{"formula": "monoclinic W₁₈O₄₉", "xc": "revPBE", "cell volume per atom [Å3/atom]": 13.7, "measured": "volume = 13.16 Å³/atom (diffraction)"}
{"formula": "VCuRb₂S₄", "sg": "No. 70", "xc": "DFT (r2SCAN)", "cell volume per atom [Å3/atom]": 26.9, "measured": "volume = 26.55 Å³/atom (293 K, diffraction)"}
{"formula": "Cr₂Ca₃Si₃O₁₂", "sg": "No. 230", "xc": "optB86b-vdW", "cell volume per atom [Å3/atom]": 10.9, "measured": "volume = 10.79 Å³/atom (diffraction)"}
{"formula": "NiGd", "sg": "No. 63", "xc": "DFT (PBE)", "cell volume per atom [Å3/atom]": 20.6, "measured": "volume = 20.62 Å³/atom (diffraction)"}